Within HSE, CrSb3Se4S4 (C2/m) is found to have a theoretical energy band gap of 0.00 eV. A neutral interstitial lithium atom in La2ScFeO6 (P-1, No. 2) (30-atom host supercell) was studied in PBEsol+DMFT (remark: not the ground state), where its max. long-lived d moment (PM state) equals 4.738 μB and its largest instantaneous d-electron local moment equals 4.763 μB. Sr2SnO4 (P42/ncm, No. 138) was studied in evGW0@r2SCAN, where its theoretical widest band gap in the vicinity of the Fermi level equals 5.165 eV and its theoretical energy gap between occupied and unoccupied states equals 5.165 eV. Experimentally, Sr2SnO4 (Cmce) has an optical gap of 4.6 eV (roughly, at an unstated temperature, by optical absorption). Within vdW-DF-cx, the (001) surface of Mn2VS4 (C2/m) (10.4 Å film) (remark: doubtful: it includes the strain energy of another functional's geometry) is found to have a surface formation energy of 1.24 J m-2. ScAgAs2 (P4/nmm, No. 129) was studied in PET-OMat-S (machine-learned potential), where its C44 equals 36.38 GPa, its Poisson's ratio νH in the Hill approximation equals 0.302, its longitudinal wave velocity of the polycrystalline aggregate equals 4.541 km s⁻¹, its vt (polycrystal) equals 2.418 km s⁻¹ and its elastic-constant Debye temperature TD equals 301.7 K. A neutral V-on-Mg antisite (site 2 of 3) in Mg3VO4 (P2/c) (32-atom cell) was studied in BEEF-vdW, where its net μ_spin per cell equals 3 μB and its max. atomic spin moment ms equals 2.471 μB. Within r2SCAN+rVV10, Zr4GaCo (I422, No. 97) is found to have an atomic volume of 19.0 A^3/atom. Within r²SCAN, a neutral vacant calcium site in CaSc4NiO8 (R3m, No. 160) (56-atom host supercell) is found to have a theoretical widest band gap in the vicinity of the Fermi level of 0.996 eV and a theoretical energy gap between occupied and unoccupied states of 0.000 eV. Within r²SCAN, Fe substituting for Ag in φ-AgIn2 (I4/mcm) (1 in 8) is found to have a mean density of states in a window of roughly ±0.4 eV centred on EF of 0.403 states/eV per atom, a spin polarization around the Fermi energy of -9.85 %, a net μ_spin per cell of 2.751 μB and a max. atomic spin moment ms of 2.917 μB. Within r²SCAN, a selenium dopant on a cadmium site in stannite-type Cu2CdSnTe4 (1-in-4 replacement) is found to have a substitution energy E_sub of 2.17 eV. Within r2SCAN+rVV10, a nickel dopant on a gallium site (6-fold site) in beta-Ga2O3 (C2/m, No. 12) (12.5% Ni-doped) is found to have a net μ_spin per cell of 1 μB and a max. atomic spin moment ms of 0.881 μB. A bismuth dopant on a manganese site in Ca2MnO3 (P-3m1, No. 164) (1-in-4 replacement) was studied in HSE, where its theoretical widest band gap in the vicinity of the Fermi level equals 1.750 eV, its theoretical energy gap between occupied and unoccupied states equals 0.771 eV and its max. atomic spin moment ms equals 4.568 μB. CuAl2Se4 (I-42m, No. 121) was studied in r²SCAN, where its atomic volume equals 23.4 A^3/atom. A neutral Ni-on-Hf antisite in Hf2CoNi3Si4 (P-4m2) (40-atom cell, from the pure elements) was studied in r²SCAN, where its defect formation energy equals 3.49 eV. Within GGA-PBEsol, the (0001) surface of Sc4Pt2Ag (R-3m) (14.8 Å film) is found to have an E_vac − EF of 2.75 eV. Nb4Mn6SiGe (P-3m1) was studied in r²SCAN, where its B0 equals 153 GPa. M-YTaO4 (C2/c, No. 15) was studied in BEEF-vdW, where its theoretical widest band gap in the vicinity of the Fermi level equals 4.217 eV and its theoretical energy gap between occupied and unoccupied states equals 4.217 eV. As measured, YTaO4 (C2/c) has a band gap of 5.0 eV (transmittance). Sc5Se4S (I4/m, No. 87) was studied in r²SCAN, where its E_f equals -1.90 eV per atom. Sb substituting for Ge in YPdZnGe2 (I-4m2) (1 in 10) was studied in r²SCAN (remark: doubtful), where its substitution energy E_sub equals 0.58 eV. Within PBEsol+DMFT, Fe3Si (Fm-3m, No. 225) is found to have a max. long-lived d moment (PM state) of 2.361 μB and a largest instantaneous d-electron local moment of 2.620 μB. A neutral vacant carbon site (site 3 of 3) in GeSi4C5 (C2, No. 5) (supercell size: 40 atoms, reference: pure elements) was studied in r²SCAN, where its defect formation energy equals 3.09 eV. famatinite Cu3SbS4 was studied in r²SCAN, where its mean density of states in a window of roughly ±0.4 eV centred on EF equals 0.240 states/eV per atom. A (0001)-oriented slab of TiGe2 (thickness ~11 Å, Ta replacing the outermost Ti atoms) was studied in HSE12s, where its E_vac − EF equals 4.26 eV. Ag2CuSn (Pm, No. 6) was studied in GGA-PBEsol (remark: doubtful), where its mean density of states in a window of roughly ±0.4 eV centred on EF equals 0.251 states/eV per atom. MgNi2Sb (110) (Fm-3m, No. 225) (t_film = 4.3 Å) was studied in DFT-LDA (remark: doubtful), where its mean density of states in a window of roughly ±0.2 eV centred on EF equals 0.680 states/eV per atom. Within DFT-LDA, SrGe2IBr5 (Cm, No. 8) (remark: doubtful: it includes the strain energy of another functional's geometry) is found to have a SrGe2Br6–SrGe2I6 mixing energy (C2/m endmembers as reference) of 0.780 meV atom⁻¹. Within HISS, CaCu3S3 (R-3, No. 148) is found to have a mean density of states in a window of roughly ±0.4 eV centred on EF of 0.445 states/eV per atom. Within HSE, LaAuGa2Al4 (P4/mmm, No. 123) is found to have a C33 of 145.9 GPa, a C44 of 59.79 GPa and a Poisson's ratio νH in the Hill approximation of 0.304. CoRuCuAl3 (I4/mmm, No. 139) was studied in mBEEF (remark: doubtful: the average over energy may be far from the value at the Fermi level itself, and can even change the other way), where its mean density of states in a window of roughly ±0.4 eV centred on EF equals 0.293 states/eV per atom. ScZrN2 (R-3m, No. 166) was studied in HISS, where its theoretical energy band gap equals 0.00 eV. Within PET-OMat-S (machine-learned potential), a neutral vacant gallium site in IrPdCuGa (F-43m, No. 216) (supercell size: 32 atoms, reference: pure elements) is found to have a defect formation energy of 3.24 eV. Within GGA-PBEsol, permingeatite (Cu3SbSe4) is found to have a mean density of states in a window of roughly ±0.4 eV centred on EF of 0.390 states/eV per atom.